First-principles data

Si4S7O in P1; DFT-PBEsol; volume 20.9 Å³ per atom
Ti2Cr in Cmcm, at 4 GPa; DFT-PBEsol; volume 14.2 Å³ per atom
MoP in Cmcm; DFT-HSE06; volume 13.7 Å³ per atom [experiment: MoP (P-6m2): volume = 14.35 Å³/atom (diffraction)]
PdPt5 in C2/m; PET-OMat-S (machine-learned potential); volume 15.5 Å³ per atom
Ba2AuCu2 in R-3m; DFT-PBEsol; volume 31.8 Å³ per atom
BaHfBi2 in R-3m, -2% biaxial strain in the (0001) plane; DFT-r2SCAN; volume 33.5 Å³ per atom
Ga2AlN3 in I-4m2, under uniaxial strain of -0.8% in the [110] direction; PET-OMAD-S (machine-learned potential); volume 11.1 Å³ per atom
ScIrGa2 in Cmcm, at 3 GPa; HISS; volume 16.3 Å³ per atom
trigonal lithium niobate, at 6 GPa; DFT-PBEsol; volume 10.0 Å³ per atom [experiment: LiNbO3 (R3c) at ambient pressure: volume = 10.62 Å³/atom (293 K, diffraction)]
BaYNO in P4/mmm; B1WC; volume 17.5 Å³ per atom
Hf3NbPd2 in P4mm; PET-OMat-S (machine-learned potential); volume 19.1 Å³ per atom
zinc-blende SiGe in F-43m, at 6 GPa; GFN1-xTB (tight binding); volume 21.7 Å³ per atom